r²SCAN gives Zn15P2S13 [Cm] (dopant pair: middle) (remark: doubtful) a defect–defect interaction energy (negative if attractive) of -0.070 eV. PBE+D3(BJ) gives the (1 1 0) surface of zincblende SnC (H-terminated 7.1 Å slab) an ionization potential (IP) of 4.6 eV. GGA-PBE predicts that CsLaZnTe3 [Cmcm] has an atomic volume of 41 Å³ per atom. Measurements on it find a volume of 37.97 Å³/atom (153 K, diffraction). GGA-PBE predicts that a neutral antimony-site vacancy (V_{Sb}) (next to 3 Se and 3 Te) in a sheet of BiSb3Te4Se2 (20-atom host supercell) (remark: doubtful) has a workfunction of 5.3 eV. GGA-PBEsol predicts that a neutral calcium-on-magnesium antisite (Ca_{Mg}) in CaMg2As2 [P-3m1] (30-atom supercell, referenced to the pure elements) (remark: doubtful: it includes the strain energy of another functional's geometry) has a ΔE_f of -0.3 eV. SCAN gives Sc3CdC [Pm-3m] (remark: doubtful) a DOS within ~0.4 eV of E_F of 0.773 states/eV per atom. HSEsol gives nitrogen incorporated on the oxygen sublattice (N_{O}) (6-fold site) in Sr2ZrSnO6 [I4/m] (8.33% N doping) a theoretical max. energy gap near E_F of 3.774 eV, a total spin moment m_s of the cell of 1 Bohr magnetons and a maximum local spin moment of 0.625 Bohr magnetons. rev-vdW-DF2 predicts that I3ClF12 [Cm] has a theoretical bandgap energy of 1.2 eV. r²SCAN gives a neutral cobalt-site vacancy (V_{Co}) (site 4 of 4) in rhombohedral Th2Co17 (Co-rich limit, 38-atom supercell) (remark: doubtful: the cells may differ in a second way, such as a distortion that only some of them made, so their differences needn't come from the stated change) a ΔE_f of 1.3 eV. HSE06@PBE predicts that the (0 1 0) surface of BaSe2 [C2/c] (7.2 Å thick film) has a theoretical lowest direct band-gap energy E_dir of 1.665 eV. GGA-PBE gives a neutral Al-on-Ta antisite in double perovskite Sr2AlTaO6 [Fm-3m] (40-atom cell, from the pure elements) a ΔE_f of 4.8 eV. GGA-PBEsol gives a sheet of Ir3RhAs4I4 a mean nearest-neighbor separation of 2.537 angstrom, a distance between the outermost atomic planes of 2.891 angstrom, a length of lattice vector a of 7.540 angstrom, an avg. distance from Rh to its 3 NNs of 2.421 angstrom and an avg. distance from Ir to its 3 NNs of 2.409 angstrom. PBE+D3(BJ) gives MoVS2Te2 [P-6m2] a DOS within ~0.4 eV of E_F of 0.483 states/eV per atom, a DOS spin polarization near E_F of -19.09 % and a maximum local spin moment of 0.656 Bohr magnetons. PBE+D3(BJ) gives bromine incorporated on the tellurium sublattice (Br_{Te}) (site 2 of 6) in HfZrSeTe3 [P3m1] (1-in-18 replacement) a length of lattice vector a of 3.825 angstrom, a unit cell dimension c of 25.83 angstrom, an avg. dopant–NN distance (3 neighbors) of 2.798 angstrom and a change in average atomic volume of 0.029 %. PET-MAD-S 1.6 (machine-learned potential) gives Ti2Ta2NbVSi12 [C2] a bulk modulus K of 155 GPa. GGA-PBEsol gives the (010) surface of Ge3Si [Imm2] (19.6 Å film, hydrogen-capped) a theoretical lowest direct band-gap energy E_dir of 0.219 eV. LDA predicts that the (110) surface of ZrSnS4 [Imma] (5.1 Å film) has an E_vac − E_CBM of 5.3 eV. rSCAN gives platinum incorporated on the rhodium sublattice (Pt_{Rh}) in YRh2Si2 [I4/mmm] (1-in-10 replacement) (remark: doubtful: it includes the strain energy of another functional's geometry) a substitution energy E_sub of 0.2 eV. r²SCAN gives tin incorporated on the antimony sublattice (Sn_{Sb}) in PbSb2O3S3 [Cm] (1-in-6 replacement) a length of lattice vector a of 5.837 angstrom, a unit-cell parameter b of 9.965 angstrom, a unit cell dimension c of 5.940 angstrom, an avg. dopant–NN distance (3 neighbors) of 2.089 angstrom and a change in average atomic volume of 0.650 %. GGA-PBEsol gives the (11-20) surface of Li3ZnSn [R3m] (6.8 Å film) a specific surface energy of 0.9 J m-2. r²SCAN gives the (0 1 0) surface of BeHgZnTe3 [Cm] (8.5 Å thick film) a specific surface energy of 0.2 J m-2. GGA-PBE predicts that Ta3Mo3N4 [P4mm] has a length of lattice vector a of 3.044 angstrom, a unit cell dimension c of 12.65 angstrom, a crystal density of 12.56 g/cm^3, a mean nearest-neighbor separation of 2.177 angstrom and a shortest nearest-neighbor distance of 2.134 angstrom. GGA-PBEsol predicts that a neutral Ge vacancy (site 2 of 7) in PbGe7 [P3m1] (32-atom cell, Pb-rich) has a ΔE_f of 1.9 eV. GGA-PBEsol gives In5N2P3 [Imm2] an isotropic shear modulus μ (Hill approximation) of 36.69 GPa and a Young's modulus (Voigt–Reuss–Hill average) of 95.83 GPa.